Calculated properties

compound & symmetry & system & method & remark & result & experiment \\
\hline
Sr₂AuBi & P4/mmm & neutral native gold interstitial, relative to the pure elements, supercell of 32 atoms & PET-OMat-S (machine-learned potential) & doubtful & formation energy E_f -0.31 eV & - \\
YZnGeN₃ & Cc & germanium-site indium, substitution level 1/6 & HSE06 hybrid DFT & - & calculated maximum gap around the Fermi energy 2.224 eV; calculated gap between the highest occupied and lowest unoccupied levels 0.930 eV; net spin magnetization integrated over the cell 1 μB; max. atomic spin moment ms 0.367 μB & - \\
ordered GaAs₀.₄Sb₀.₆(100) & I4̄m2 & slab thickness = 4.2 Å & HSE06 hybrid DFT & - & ⟨dNN⟩ 2.511 Å; extent of the slab's atomic coordinates along the surface normal 3.514 Å; minimum distance between any two atoms 2.394 Å & - \\
ScV₄Ru₅(110) & P4/mmm & slab thickness = 4.2 Å & HISS & - & work function Φ 4.39 eV & - \\
La₃In₂Ga₂(010) & C2/m & slab thickness = 6.2 Å & r2SCAN meta-GGA & - & work function Φ 3.23 eV & - \\
L12 TaRh₃ & - & - & r2SCAN meta-GGA & - & a-axis length 3.864 Å & a = 3.86 Å \\
GeSi6C & Amm2 & Sb substituting for Ge, 1 in 4 & DFT-LDA & - & D(E) averaged from about 0.4 eV below to about 0.4 eV above EF 0.132 states/eV per atom & - \\
GaAl₃P₃As & Amm2 & - & r2SCAN meta-GGA & - & calculated maximum gap around the Fermi energy 1.591 eV; calculated gap between the highest occupied and lowest unoccupied levels 1.591 eV & - \\
rock-salt InAs & - & indium-site mercury, substitution level 1/16 & r2SCAN meta-GGA & - & D(E) averaged from about 0.4 eV below to about 0.4 eV above EF 0.494 states/eV per atom & - \\
NiAu₂In & I4/mmm & - & SevenNet-l3i5 (machine-learned potential) & without LO-TO splitting & highest phonon wavenumber at q = 0 (without LO–TO splitting) 164 cm^-1 & - \\
BPSe4 & I-4 & - & r2SCAN+rVV10 & - & me* 1.08 mₑ & - \\
Rh₅Ni & P4/mmm & - & DFT (PBEsol) & without LO-TO splitting & highest phonon wavenumber at q = 0 (without LO–TO splitting) 257 cm^-1 & - \\